Computed values

rev-vdW-DF2 gives Mo4S3Se3Te2 [P3m1] a volume per atom of 20.6 Å^3/atom. PBEsol predicts that WTiCN [P-3m1] (+1.5% biaxial strain in the (0001) plane) has a volume per atom of 10.3 Å^3/atom. r²SCAN predicts that Sr2ZrGeO6 [Fm-3m] has a volume per atom of 12.5 Å^3/atom. PBE predicts that SrErMn10 [Pmmm] has a volume per atom of 15.6 Å^3/atom. When unstrained TiSi2 (Fddd) is measured, the volume is 14.14 Å³/atom (diffraction). BLYP gives C54-TiSi2 (+2% biaxial strain in the (001) plane) a volume per atom of 15.6 Å^3/atom. optB88-vdW predicts that CaPCl [I4mm] has a volume per atom of 27.5 Å^3/atom. PET-OMat-S (machine-learned potential) gives TiTa3C4 [Pmmm] a volume per atom of 11.0 Å^3/atom. Experimentally, YAlO3 (P63/mmc) has a volume of 12.34 Å³/atom (diffraction). LDA gives YAlO3 [R32] a volume per atom of 11.1 Å^3/atom.